Simulation summary

K3RbBeSb2 (R3m, No. 160) | r2SCAN+D3(BJ) | mean atomic volume: 41 Å3/atom
ZrWMo2Si8 (P4/mmm, No. 123) | PET-OMat-S (machine-learned potential) | elastic tensor component C44: 151.9 GPa | polycrystalline Poisson's ratio ν (Hill average): 0.203 | isotropic aggregate VP: 7.296 km s⁻¹ | isotropic aggregate VS: 4.452 km s⁻¹ | Debye temperature derived from elastic moduli: 603.1 K
LaBiAl2O6 (I4mm, No. 107) | GGA-PBEsol | formation enthalpy: -2.8 eV per atom
VAu (P4/nmm, No. 129), at 16 GPa | r2SCAN-L | magnetic moment per atom: 0.4 μB per atom
Zr3NbC4 (Cmmm, No. 65) | optB88-vdW | density of states N(E) averaged over approximately EF ± 0.2 eV: 0.250 states/eV per atom
In2GaN3 (P-3m1, No. 164), (0001) biaxial strain, ε∥ = +2%, ε⊥ = 0 | optB88-vdW (remark: doubtful: the gap is so narrow that the bands may be crossed or inverted) | calculated lowest direct bandgap: 0.350 eV
WMoO4 (Cmmm, No. 65), -2.25% uniaxial strain parallel to [001] | HSE | calculated band gap: 0.0 eV
Co2NiCu3Sn6 (R-3, No. 148), at 12 GPa | HSE | density of states N(E) averaged over approximately EF ± 0.4 eV: 0.358 states/eV per atom
Fe3AlNi2 (P3m1) | r²SCAN | magnetic moment per atom: 1.6 μB per atom
GeN (Pnnm, No. 58) | GGA-PBEsol (remark: doubtful: two programs disagree under PBEsol) | formation enthalpy: 0.0 eV per atom
Hf3Si2 (P4/mbm, No. 127) | r²SCAN | a: 6.999 Å | unit-cell parameter c: 3.661 Å | ρ_calc: 10.96 g cm⁻³ | nearest-neighbor distance averaged over all atoms: 2.621 Å | shortest Hf nearest-neighbour distance: 2.719 Å | longest Hf bond length in the first coordination shell: 2.791 Å; vs experiment: a = 6.988, c = 3.675 Å (X-ray diffraction), density 10.92 g/cm³ (U3Si2 type)
TiCrSi4C6 (Pmm2, No. 25) | GGA-PBEsol | magnetic moment per atom: 0.1 μB per atom
Co4Si (I4/m) | GGA-PBEsol | magnetic moment per atom: 0.8 μB per atom
InAl3P2Sb2 (Cm, No. 8), (001) biaxial strain, ε∥ = +2%, ε⊥ = 0 | DFT-LDA | strain energy per atom: 9.258 meV per atom | average in-plane normal stress (+ tensile, − compressive): 2.849 GPa
K2CaHfS4 (P2/m, No. 10) | sX-LDA | mean atomic volume: 23 Å3/atom
WB (P21/m) | WC | density of states N(E) averaged over approximately EF ± 0.4 eV: 0.391 states/eV per atom
SiGe (Imm2, No. 44), at 2 GPa | Tersoff (force field) | mean atomic volume: 22 Å3/atom
Ta2O5 (Cmmm, No. 65), biaxially strained by +1.6% in the (010) plane | r²SCAN | mean atomic volume: 14 Å3/atom; vs experiment: unstrained Ta2O5 (Pmmm): volume 12.73 Å³/atom (diffraction)
Ti4AsSiN2 (P-6m2, No. 187) | GGA-PBEsol | room-temperature resistivity: 24 μΩ·cm
Mg2Ge2PN3 (C2) | HSE (remark: doubtful: it includes the strain energy of another functional's geometry) | mixing energy relative to MgGeP2 and MgGeN2 in the I-42d structure: 143.5 meV per atom
Ca4SnTe5 (I4/mmm, No. 139) | MACE-MPA-0 (machine-learned potential) | incompressibility: 36 GPa
NiCuZnAl (P4mm), on the lattice of PdCuZnAl | HSE | density of states N(E) averaged over approximately EF ± 0.2 eV: 0.269 states/eV per atom | Fermi-surface average of vF: 10.56 10⁵ m/s
Ge2N2O (Cmc21, No. 36), +2% uniaxial strain parallel to [010] | r²SCAN | a: 9.285 Å | length of lattice vector b: 5.890 Å | unit-cell parameter c: 5.115 Å | ρ_calc: 4.494 g cm⁻³ | nearest-neighbor distance averaged over all atoms: 1.783 Å | shortest O nearest-neighbour distance: 1.758 Å; vs experiment: Ge2N2O (Cmc21): a = 9.312, b = 5.755, c = 5.105 Å (time-of-flight neutron diffraction, on the paper's own axes)
AgIn3As2S2 (P-4m2) | r²SCAN | mean atomic volume: 27 Å3/atom
KRhS2 (P-3m1, No. 164) | r²SCAN | harmonic average of the effective mass of holes over crystal directions: 1.331 m₀
Rh5Cu (P4/mmm, No. 123), at 4 GPa | r²SCAN | min. optical phonon freq. at Γ (imag. as negative): 94.23 cm^-1
GaNbF6 (Fm-3m, No. 225) | HSE | calculated band gap: 4.7 eV
BaAgGa3 (I-4m2, No. 119) | PET-MAD-S 1.6 (machine-learned potential) | min. optical phonon freq. at Γ (imag. as negative): 55.52 cm^-1
Si3GeC6 (Cm, No. 8) | r²SCAN | mean atomic volume: 10 Å3/atom
Ba3PtO4 (I4/mmm), +1% biaxial strain in the (001) plane | GGA-PBEsol | mean atomic volume: 18 Å3/atom
Pt2CuZn (Pmm2) | rSCAN (remark: doubtful: it includes the strain energy of another functional's geometry) | formation enthalpy: -0.3 eV per atom
LiF (P63/mmc, No. 194) | HSE | calculated band gap: 9.9 eV; vs experiment: LiF (Fm-3m): band gap 13.6 eV (direct)